Compound	Space group	System	expt.	Method	Remark	Result
cobalt germanide (Co₃Ge)	P6₃/mmc	-	-	DFT (r2SCAN)	-	D_calc 9.174 g/cm³; mean NN distance 2.504 Å; a-axis lattice constant 5.017 Å; c 4.143 Å; mean distance between the cobalt site and the 12 closest atoms 2.518 Å
Pb₂BeSTe₂	I4/mmm	-	-	DFT (r2SCAN)	-	formation energy per atom -0.27 eV atom⁻¹
Y₂O₂Te (yttrium oxytelluride)	I4/mmm	under biaxial strain of -1% in the (110) plane	-	rSCAN	doubtful	CBM effective mass 1.80 mₑ
ScPt₂Pb intermetallic	Cmcm	-	-	hybrid DFT (HSE06)	-	theoretical energy gap 0.00 eV
potassium lanthanum bromide (KLaBr₄)	P4/mmm	-	-	BEEF-vdW	-	single-crystal elastic constant C33 34.08 GPa; single-crystal elastic constant C44 5.13 GPa; Poisson's ratio νH in the Hill approximation 0.316; longitudinal sound velocity vl (polycrystalline) 3.068 km s⁻¹; transverse acoustic velocity vT in polycrystalline form 1.592 km s⁻¹; elastic-constant Debye temperature TD 160.8 K
LaNi intermetallic	Cmcm	-	-	CHGNet 0.3.0 (machine-learned potential)	-	atomic volume 23.0 A^3/atom
PdAu₂ intermetallic	Fmmm	-	-	DFT (r2SCAN)	-	a-axis lattice constant 4.122 Å; unit-cell edge length b 4.125 Å; c 11.76 Å; D_calc 16.62 g/cm³; mean NN distance 2.814 Å
GeSeTe	-	sheet, on the lattice of PtSeTe	-	DFT (LDA)	doubtful: a control may not isolate what it is meant to, or may not be quite as described	vacuum work function 5.43 eV
HfAu₄ intermetallic	I4/mmm	-	-	r2SCAN+D3(BJ)+SOC	-	density of states within about 0.2 eV of the Fermi energy 0.317 states/eV per atom
MnNi₅Zn₆ intermetallic	Immm	-	-	SevenNet-0 (machine-learned potential)	-	VRH shear modulus G 28.69 GPa; Young's modulus (Voigt–Reuss–Hill average) 80.33 GPa; Poisson's ratio νH in the Hill approximation 0.400; longitudinal sound velocity vl (polycrystalline) 4.553 km s⁻¹; transverse acoustic velocity vT in polycrystalline form 1.859 km s⁻¹; elastic-constant Debye temperature TD 271.1 K
SrHfSb₂O₈	P3̄m1	-	-	HSE12	-	theoretical Eg (direct) 4.603 eV; median optical excitation energy 10.25 eV
niobium chromium osmium boride (Nb₄CrOsB₄)	P4/m	-	-	r2SCAN+rVV10	-	density of states within about 0.2 eV of the Fermi energy 0.442 states/eV per atom
corundum-type vanadium sesquioxide	-	under biaxial strain of -1% in the (112̄0) plane	unstrained V2O3 (R-3c): density = 4.87 g/cm³ (293 K); unstrained V2O3 (corundum, R-3c): a = 4.951 Å	DFT (r2SCAN)	-	a-axis lattice constant 4.963 Å; c 13.90 Å; D_calc 4.976 g/cm³; mean NN distance 1.955 Å; minimum first-shell coordination distance d_min of V 1.950 Å; longest V bond length in the first coordination shell 2.076 Å
Cu2CdGeTe4	P1	-	-	DFT (PBEsol)	-	density of states within about 0.4 eV of the Fermi energy 0.366 states/eV per atom; energy difference ΔE with respect to the I4̄2m ordered configuration 49.09 meV/atom
Ni₂PdAl intermetallic	P4/mmm	-	-	DFT (PBEsol)	without LO-TO splitting	ω_max(Γ) 310 1/cm
hafnium gallium silicide (Hf₅Ga₂Si₃)	R3̄m	-	-	DFT (r2SCAN)	-	formation energy per atom -0.44 eV atom⁻¹
potassium yttrium indium chloride (KYIn₂Cl₆)	R3	R3-ordered, unlike-pair fraction 40%	-	DFT (r2SCAN)	-	atomic volume 32.0 A^3/atom
C₅H₆N₂O₄	P1̄	at 6 gigapascals	C5H6N2O4 (P-1) at ambient pressure: volume = 9.88 Å³/atom (293 K, diffraction)	r2SCAN+D3(BJ)-ATM	-	atomic volume 7.6 A^3/atom
CrRhNi₂ intermetallic	F222	under biaxial strain of +1.2% in the (001) plane	-	PBEsol+DMFT	-	theoretical energy gap 0.00 eV
PbBi₃Fe₃TiO₁₂	R3	-	-	DFT (PBEsol)	doubtful	atomic volume 11.9 A^3/atom
magnesium platinum gallium germanide (Mg₄Pt₂GaGe)	P6̄m2	-	-	DFT (r2SCAN)	-	formation energy per atom -0.68 eV atom⁻¹
ZnRh₇ intermetallic	Fm3̄m	-	-	hybrid DFT (HSE06)	without LO-TO splitting	ω_max(Γ) 258 1/cm
NiWO4	P2/c	+1% biaxial strain in the (010) plane	NiWO4 (P2/c): ordered moment = 2.25 μB (for Ni, by neutron diffraction, on a single crystal)	LAK	-	largest single-site spin moment (m_max) 1.698 μB
Mg₇S₂Te₅	R3m	-	-	DFT (PBEsol)	-	theoretical energy gap 1.57 eV
BeZnSeTe	Pmm2	under biaxial strain of -2% in the (010) plane	-	DD-r2SCANH+SOC	-	theoretical Eg (direct) 2.328 eV
Rb₂K₂CdBi₂ intermetallic	R3̄m	under biaxial strain of +2% in the (101̄0) plane	-	DFT (r2SCAN)	-	atomic volume 50.9 A^3/atom
zirconium molybdenum nitride (Zr₄MoN₅)	R3̄m	-	-	WC	-	atomic volume 11.5 A^3/atom
Cs2InF5	P4/mmm	+1.5% biaxial strain in the (001) plane	-	SevenNet-0 (machine-learned potential)	-	atomic volume 25.8 A^3/atom
C₆H₂B₂Cl₂O₄	P1̄	at 6 gigapascals	-	HSE06+D3	-	theoretical energy gap 3.86 eV
HgN₄H₈Cl₂	C2/m	-	-	DD-r2SCANH	-	theoretical Eg (direct) 6.046 eV; median optical excitation energy 12.87 eV
Ag₂Cu₄Pt intermetallic	Imm2	uniaxial strain ∥ [100]: +2.4%	-	DFT (r2SCAN)	-	density of states within about 0.2 eV of the Fermi energy 0.296 states/eV per atom; energy relative to the unstrained structure 2.162 meV/atom; uniaxial tensile stress (negative in compression) 1.873 GPa
Tl₂InBr₄Cl	I4mm	-	-	DFT (r2SCAN)	-	CBM effective mass 0.61 mₑ